Calculated properties

At the DFT-r2SCAN level, Ac6O8(O2) (space group P-1) shows a formation enthalpy of -3.4 eV/atom.

At the DFT-r2SCAN level, LaPdIn (space group #189) shows a formation enthalpy of -0.9 eV/atom.

At the DFT-r2SCAN level, La3Rh2Cu2Zn4 (space group Immm) shows a formation enthalpy of -0.5 eV/atom.

At the DFT-r2SCAN level, scheelite-type HfSiO4 (space group I41/a) shows a formation enthalpy of -3.4 eV/atom. Measurements on HfSiO4 (I41/amd) find a formation enthalpy of -2050 kJ/mol (powder, 298 K, drop solution calorimetry).